α-NaFeO2-type SrHfN2 (R-3m) was studied in PBEsol, where its calculated VBM–CBM gap equals 0.17 eV.
Within HISS, tetragonal BaSrCa2P2O (I4mm) is found to have a calculated VBM–CBM gap of 1.77 eV.
tetragonal SrLa2S2H4 (I4/mmm) (on the lattice of SrAc2S2H4) was studied in PBEsol, where its calculated VBM–CBM gap equals 1.11 eV.
Within evGW@r2SCAN, cubic Cs2AgTlF6 (Fm-3m) is found to have a calculated VBM–CBM gap of 4.04 eV.
monoclinic AlBN2 (Cm) (+1% biaxial strain in the (010) plane, other dimensions held) was studied in HSE12, where its calculated VBM–CBM gap equals 3.94 eV.
rhombohedral ordered Mg0.5Cd0.5O (R3m) was studied in M05-2X, where its calculated VBM–CBM gap equals 5.25 eV.
Within HSE03, orthorhombic SrPdAl3 (Fmm2) is found to have a calculated VBM–CBM gap of 0.00 eV.
Within r2SCAN+rVV10, orthorhombic ordered Cd0.4Zn0.6S0.4Se0.6 (Imm2) (-2.25% uniaxial strain along [010], other dimensions held) is found to have a calculated VBM–CBM gap of 1.54 eV.
orthorhombic CsCuS (Cmcm) was studied in PBEsol, where its calculated VBM–CBM gap equals 1.46 eV.
Within evGW0@r2SCAN, rhombohedral SnZrCl6 (R-3) is found to have a calculated VBM–CBM gap of 4.23 eV.
Within r2SCAN+SOC, orthorhombic MoS3 (Imma) (+2% biaxial strain in the (001) plane, other dimensions held) is found to have a calculated VBM–CBM gap of 0.00 eV.
Within LAK, orthorhombic LaGaSe2 (Pmn2_1) is found to have a calculated VBM–CBM gap of 2.04 eV.
Ba2OTe (P4/nmm) (+1.5% shear strain between [001] and [100]) was studied in PBEsol, where its calculated VBM–CBM gap equals 1.69 eV. Measurements on unstrained Ba2OTe (P4/nmm) find an optical gap of 3.0 eV (approximate value).
Within HSE06, trigonal Al3B3As4Sb2 (P3m1) (-1.5% biaxial strain in the (0001) plane) is found to have a calculated VBM–CBM gap of 0.00 eV.
Within HISS, rhombohedral CsRbSrS2O8 (R3m) (on the lattice of CsRbSrSe2O8) is found to have a calculated VBM–CBM gap of 8.08 eV.
tetragonal HfAu5Al4 (P4/mmm) was studied in LDA, where its calculated VBM–CBM gap equals 0.00 eV.
HfTiZn2 (P4mm) was studied in HSE06, where its calculated VBM–CBM gap equals 0.00 eV.
Within r2SCANh, vacancy-ordered double perovskite Cs2TiBr6 is found to have a calculated VBM–CBM gap of 2.61 eV. As measured, it has an optical gap of 1.88 eV (powder, indirect optical onset).
Within vdW-DF-cx, Sn3TeSe8 (R-3m) (+0.75% shear strain between [11-20] and [0001]) is found to have a calculated VBM–CBM gap of 0.00 eV.
Within PBEsol, rhombohedral BaPbSe2 (R-3m) is found to have a calculated VBM–CBM gap of 1.49 eV.
tetragonal BaWSe4 (I4_1/amd) (+1% biaxial strain in the (001) plane) was studied in HSE06, where its calculated VBM–CBM gap equals 1.71 eV.
beta-GaN (+3% biaxial strain in the (110) plane, other dimensions held) was studied in RS-DDH, where its calculated VBM–CBM gap equals 2.42 eV. Experiment gives unstrained GaN (cubic, F-43m) a band gap of 3.3 eV.
Within PBEsol0+SOC, monoclinic Rb2LiAgThO4 (Cm) is found to have a calculated VBM–CBM gap of 4.36 eV.
Be2HgSSe2 (Cmc21) was studied in PBEsol, where its calculated VBM–CBM gap equals 1.89 eV.
Within PBEsol+DMFT, rhombohedral Ba2CoIn (R3m) is found to have a calculated VBM–CBM gap of 0.00 eV.
Within HSE06, rhombohedral MgSe (R3m) is found to have a calculated VBM–CBM gap of 3.65 eV. In experiments on MgSe (zinc blende, F-43m), the band gap is 4.05 eV (300 K).
hexagonal Ti4InSiN2 (P-6m2) was studied in HSE12s+SOC, where its calculated VBM–CBM gap equals 0.00 eV.
rhombohedral ZnCrF6 (R-3) (+2.4% uniaxial strain along [0001], other dimensions held) was studied in HISS, where its calculated VBM–CBM gap equals 4.50 eV.
tetragonal Li4GaBr5 (I4/m) was studied in HSE06, where its calculated VBM–CBM gap equals 3.38 eV.
Within LDA, beta-Si3N4 is found to have a calculated VBM–CBM gap of 4.18 eV. In the lab, Si3N4 (amorphous) shows a band gap of 5.0 eV (stoichiometric).
rhombohedral ordered Mg0.75Zn0.25O (R-3m) (-1% uniaxial strain along [0001]) was studied in HSE06, where its calculated VBM–CBM gap equals 5.26 eV.
Within HSE06, MgGaAlO4 (R3m) is found to have a calculated VBM–CBM gap of 4.83 eV.